First-principles data

Q: What does DFT (r2SCAN) give for Nb$_{8}$Mn$_{5}$Fe$_{3}$ (Pm-3m, No. 221)?
A: The net magnetic moment μ is 0.22 μ_B/atom.

Q: What does DFT-PBEsol give for a (100) slab of CaRhCoP$_{2}$ (I-4m2, No. 119) (7.8-Å-thick slab)?
A: The net magnetic moment μ is 0.00 μ_B/atom.

Q: What does DFT (LDA) give for a (110) slab of B2 USb (7.8-Å-thick slab)?
A: The net magnetic moment μ is 1.38 μ_B/atom.

Q: What does r2SCAN+rVV10 give for a (001) slab of Pt$_{6}$Ni$_{5}$P (Immm, No. 71) (5.7-Å-thick slab)?
A: The net magnetic moment μ is 0.50 μ_B/atom.

Task: estimate the hybrid DFT (HSE06) result for a (100) slab of Pt$_{4}$Ni$_{4}$Ga (I4/mmm, No. 139) (7.8-Å-thick slab) (remark: doubtful: the cells may be in different spin or electronic states, so their differences needn't come from the stated change).
Answer: net magnetic moment μ 0.55 μ_B/atom

Q: What does AM05 give for the (100) surface of Pt2NiZn (I4/mmm) (5.8 Å film)?
A: The net magnetic moment μ is 0.19 μ_B/atom.

Task: estimate the hybrid DFT (HSE06) result for FePtNi (C2, No. 5).
Answer: net magnetic moment μ 1.50 μ_B/atom

Q: What does hybrid DFT (HSE06) give for HfCoNiGa (F-43m, No. 216)?
A: The net magnetic moment μ is 0.50 μ_B/atom.

Q: What does DFT-PBEsol give for Mn2FeSn (F-43m) (remark: doubtful)?
A: The net magnetic moment μ is 0.50 μ_B/atom.
In the lab, Mn2FeSn (alloy, P63/mmc) shows a saturation moment per atom of 1.045 μB (5 K, neutron powder diffraction).

Task: estimate the DFT (r2SCAN) result for the (100) surface of FePt (C2/m) (4.3 Å film).
Answer: net magnetic moment μ 1.84 μ_B/atom

Q: What does DFT-PBEsol give for a (101) film of GdCo$_{2}$B$_{2}$ (roughly 10 Å in thickness, outermost Co sites occupied by Ir)?
A: The net magnetic moment μ is 1.41 μ_B/atom.

Task: estimate the hybrid DFT (HSE06) result for a (11-20) slab of Co$_{3}$AgCu$_{2}$ (P3m1, No. 156) (3.8-Å-thick slab).
Answer: net magnetic moment μ 1.03 μ_B/atom

Q: What does DFT-PBEsol give for a (010) film of Ca$_{2}$MnO$_{4}$ (approximately 14 Å thick, indexed in the ordered unit cell, with Mg on the outermost Ca sites)?
A: The net magnetic moment μ is 0.43 μ_B/atom.

Q: What does r2SCAN+rVV10 give for a (11-20) slab of CoOsF$_{6}$ (R-3, No. 148) (7.8-Å-thick slab)?
A: The net magnetic moment μ is 0.79 μ_B/atom.

Q: What does DFT (r2SCAN) give for a (10-10) film of GdPdAl (thickness ≈ 12 Å)?
A: The net magnetic moment μ is 2.49 μ_B/atom.

Q: What does DFT (r2SCAN) give for the (101) surface of RhCo2 (P4/nmm) (10.0 Å film)?
A: The net magnetic moment μ is 1.54 μ_B/atom.